[vdW-DF] Na2Mg2SbBi (space group P4mm, no. 99): volume = 29.6 A^3/atom
[r²SCAN] strontium indium oxide (space group Pnma, no. 62), +1.2% strain applied along the [001] axis: volume = 13.4 A^3/atom; vs observed: unstrained SrIn2O4 (Pnma): volume = 13.10 Å³/atom (diffraction)
[HSE] Au2Ag3 (space group C2/m, no. 12): volume = 17.6 A^3/atom
[HSE] HgBe3Se3Te (space group P3m1, no. 156): volume = 22.0 A^3/atom
[HSE] Ca3SeC3 (space group P-6m2, no. 187), (0001) in-plane biaxial strain of -1%: volume = 18.8 A^3/atom
[LAK] CrB-type VB (space group Cmcm), -2.4% uniaxial strain along [010]: volume = 9.0 A^3/atom; vs observed: unstrained VB (Cmcm): volume = 9.43 Å³/atom (diffraction)
[r²SCAN] Ca6Se4S (space group C2, no. 5): volume = 27.4 A^3/atom
[vdW-DF2] Sr2Ir2InSi (space group P4mm, no. 99): volume = 26.1 A^3/atom
[optB88-vdW] MgHg3Te4 (space group R3m, no. 160) (remark: doubtful: the cell isn't fully relaxed): volume = 36.9 A^3/atom
[HSE] CsRbBr2F2 (space group I4mm, no. 107), at 2 gigapascals: volume = 27.2 A^3/atom
[r²SCAN] MoWRh4Cu2 (space group Cmmm, no. 65): volume = 13.6 A^3/atom
[LDA] SnSi3O8 (space group Cmmm): volume = 8.6 A^3/atom
[vdW-DF-cx] SrLaAg2Ga2 (space group P-3m1, no. 164): volume = 24.4 A^3/atom
[AM05] ScBa2TaO6 (space group Amm2, no. 38): volume = 13.9 A^3/atom
[r²SCAN] BaHfP2O8 (space group P-3m1): volume = 15.0 A^3/atom
[r²SCAN] SrIrGe3 (space group Fmm2): volume = 20.2 A^3/atom
[rMS-RPBEl] TaIrPtNi (space group Pmmm, no. 47): volume = 14.1 A^3/atom
[AM05] Rb2NaAgTiSe4 (space group C222): volume = 32.0 A^3/atom
[GGA-PBEsol] Al3GaS6 (space group P1, no. 1): volume = 21.3 A^3/atom
[r²SCAN] BaSrLuAsO6 (space group F-43m): volume = 13.1 A^3/atom
[HSE] Ti2VBi (space group P4/mmm, no. 123): volume = 17.5 A^3/atom
[PET-OMAD-S (machine-learned potential)] AuInTeSe (space group P1, no. 1): volume = 27.6 A^3/atom
[r²SCAN] Ti2Zr4B3C (space group C2): volume = 15.4 A^3/atom
[GGA-PBEsol] Zr2P2S (space group I4/mmm, no. 139): volume = 29.5 A^3/atom
[PET-MAD-S 1.6+D3(BJ) (machine-learned potential)] Cs2PbH4 (space group I4/mmm): volume = 22.8 A^3/atom
[r²SCAN] Ca2Au (space group Cmce, no. 64): volume = 34.0 A^3/atom
[r²SCAN+D3(BJ)] K2NiF4-type Rb2MgF4, +2% strain applied along the [100] axis: volume = 16.0 A^3/atom
[PET-MAD-S 1.6 (machine-learned potential)] BeSO4 (space group I-4), at 4.5 GPa: volume = 10.4 A^3/atom; vs observed: BeSO4 (I-4) at ambient pressure: volume = 11.59 Å³/atom (diffraction)
[HSE] Heusler NbNi2Sn: volume = 14.4 A^3/atom; vs observed: volume = 14.58 Å³/atom (diffraction)
[LDA] GeSiC2 (space group P-6m2, no. 187), at 3 gigapascals: volume = 13.3 A^3/atom
[WC] Sc2S (space group P-3m1), +2.4% uniaxial strain along [1-100]: volume = 20.3 A^3/atom
[r²SCAN+SOC] PtSe (space group R3m, no. 160), (0001) in-plane biaxial strain of +2%: volume = 19.6 A^3/atom